{"compound": "Cs2AuAs", "space_group": "Cmcm", "system": "at 8 GPa", "method": "PBEsol", "volume per atom [Å³ per atom]": 27.5}
{"compound": "trigonal SnGeHfO6", "space_group": "P312, No. 149", "method": "LAK", "volume per atom [Å³ per atom]": 11.3}
{"compound": "triclinic RuLaCa2O6", "space_group": "P-1, No. 2", "method": "SevenNet-l3i5+D3(BJ) (machine-learned potential)", "remark": "not the ground state; doubtful", "volume per atom [Å³ per atom]": 13.9}
{"compound": "tetragonal Al4Ir5RuMo2", "space_group": "I4/mmm, No. 139", "system": "under uniaxial strain of +0.8% in the [100] direction", "method": "PET-MAD-S 1.6 (machine-learned potential)", "volume per atom [Å³ per atom]": 14.0}
{"compound": "orthorhombic GaAl4P3Se3", "space_group": "Pmm2, No. 25", "method": "HSEsol", "volume per atom [Å³ per atom]": 22.0}
{"compound": "hexagonal ZnTe", "space_group": "P6_3mc, No. 186", "system": "pressure: 4 GPa", "method": "CHGNet 0.3.0+D3(BJ) (machine-learned potential)", "volume per atom [Å³ per atom]": 26.3, "experiment": "ZnTe (F-43m) at ambient pressure: volume 28.22 Å³/atom (diffraction)"}
{"compound": "trigonal Zn3HgTe4", "space_group": "P3m1, No. 156", "method": "LDA", "volume per atom [Å³ per atom]": 28.9}
{"compound": "monoclinic PtPd3Ba4Te4", "space_group": "C2, No. 5", "method": "HISS", "volume per atom [Å³ per atom]": 29.3}
{"compound": "orthorhombic Ca3GeO", "space_group": "Imma, No. 74", "method": "r2SCAN", "volume per atom [Å³ per atom]": 20.9, "experiment": "Ca3GeO (Pm-3m): volume 21.14 Å³/atom (diffraction)"}
{"compound": "antiperovskite Sr3NSb", "space_group": "Pm-3m", "method": "PET-OMAD-S (machine-learned potential)", "volume per atom [Å³ per atom]": 27.0}
{"compound": "monoclinic Sn2Cd2S3Se", "space_group": "Cm, No. 8", "method": "SevenNet-l3i5 (machine-learned potential)", "volume per atom [Å³ per atom]": 23.6}
{"compound": "hexagonal GaHf4PC2", "space_group": "P-6m2, No. 187", "method": "AM05", "volume per atom [Å³ per atom]": 15.3}